{"compound": "HgNaAs", "space_group": "P6_3/mmc, hexagonal", "method": "r2SCAN+rVV10", "net magnetic moment μ [μB/atom]": 0.00}
{"compound": "Rb2HgBr4", "space_group": "Pbam", "method": "r2SCAN+rVV10", "B_0 [GPa]": 18}
{"compound": "Hf2PaO6", "space_group": "P4_2/mnm, tetragonal", "method": "DFT (PBE)", "density [g cm⁻³]": 9.01, "ΔE vs. competing phases [meV per atom]": 115, "E_coh [eV atom⁻¹]": 7.66, "density of states at the Fermi energy [per eV per atom]": 0.17}
{"compound": "Li2B3N3Se", "space_group": "P321", "method": "DFT (r2SCAN)", "cell volume per atom [A^3/atom]": 13.5}
{"compound": "NiAs-type MoN", "space_group": "P63/mmc", "method": "DFT (r2SCAN)", "rigidity modulus [GPa]": 236.3, "Young's modulus (Y) [GPa]": 585, "experimental value": "MoN (P63mc): shear modulus = 190 GPa (ultrasonic sound velocities)"}
{"compound": "PrPt", "space_group": "Pnma", "method": "DFT (PBE)", "density [g cm⁻³]": 11.17, "ΔE vs. competing phases [meV per atom]": -99, "density of states at the Fermi energy [per eV per atom]": 0.57}
{"compound": "Tc2LaCsO6", "space_group": "Fm-3m, cubic", "method": "r2SCAN+rVV10", "E(lowest non-FM order) − E(FM) [meV per magnetic atom]": -407}
{"compound": "Sr2KCsF6", "space_group": "Pmc2_1, orthorhombic", "method": "DFT (r2SCAN)", "net magnetic moment μ [μB/atom]": 0.00}
{"compound": "LuLiO2", "space_group": "C2/m, monoclinic", "method": "DFT (r2SCAN)", "cell volume per atom [A^3/atom]": 11.6}
{"compound": "FeF2·2H2O", "space_group": "Immm, orthorhombic", "method": "r2SCAN+rVV10", "maximum local magnetic moment [μB]": 3.36, "spontaneous magnetization [T]": 0.00, "E(lowest non-FM order) − E(FM) [meV per magnetic atom]": -25}
{"compound": "Nb4HfGeB2", "space_group": "I4/mcm, tetragonal", "method": "DFT (r2SCAN)", "formation energy from the elements [eV atom⁻¹]": -0.57}
{"compound": "PaRbS3", "space_group": "Pm-3m, cubic", "method": "an optimally tuned hybrid (PBE-based)", "tuned short-range Fock exchange fraction α [%]": 26.1, "second central moment of the Wannier function used in the tuning procedure [Å²]": 2.51}
{"compound": "KOH·2H2O", "space_group": "Amm2", "method": "r2SCAN+rVV10", "density [g cm⁻³]": 1.58, "ΔE vs. competing phases [meV per atom]": 33, "E_coh [eV atom⁻¹]": 3.57}
{"compound": "BeIr3Hf3Si2", "space_group": "P-62m, hexagonal", "method": "DFT (r2SCAN)", "formation energy from the elements [eV atom⁻¹]": -1.08}
{"compound": "Si", "space_group": "C2221", "system": "no spin", "method": "DFT (PBE)", "formation energy from the elements [eV atom⁻¹]": 0.26}
{"compound": "LaMg3", "space_group": "Fm-3m", "method": "DFT (PBE)", "B_0 [GPa]": 37}
{"compound": "Ba3ZnGa2Al3", "space_group": "P-62m", "method": "DFT (r2SCAN)", "formation energy from the elements [eV atom⁻¹]": -0.35}
{"compound": "Ba2Ti2O5", "space_group": "P4/mmm", "method": "DFT (r2SCAN)", "formation energy from the elements [eV atom⁻¹]": -3.14}
{"compound": "Mn2TaK3P4", "space_group": "Cm, monoclinic", "method": "PBE, unrelaxed", "average altermagnetic spin-splitting energy at the PBE level [eV]": 0.361, "PBE maximum altermagnetic splitting ΔE_max [eV]": 0.93, "largest PBE site magnetic moment [μB]": 3.68}
{"compound": "Ta3Sb2O10F", "space_group": "R3, rhombohedral", "method": "r2SCAN+rVV10", "net magnetic moment μ [μB/atom]": 0.00}
{"compound": "La2Ni2I", "space_group": "P63/mmc", "method": "r2SCAN+rVV10", "density [g cm⁻³]": 6.77, "ΔE vs. competing phases [meV per atom]": -61, "E_coh [eV atom⁻¹]": 4.72, "density of states at the Fermi energy [per eV per atom]": 0.84}
{"compound": "CoMnSi4", "space_group": "Pmmm, orthorhombic", "method": "DFT (r2SCAN)", "formation energy from the elements [eV atom⁻¹]": -0.25}
{"compound": "MgSrF4", "space_group": "Cmc2_1, orthorhombic", "method": "r2SCAN0", "theoretical electronic band gap [eV]": 10.47}
{"compound": "cubic NiP2", "method": "hybrid DFT (HSE06)", "theoretical electronic band gap [eV]": 0.00, "experimental value": "NiP2 (monoclinic, C2/c): band gap = 0.5 eV (polycrystal, thermal gap extrapolated to 0 K, resistivity vs temperature)"}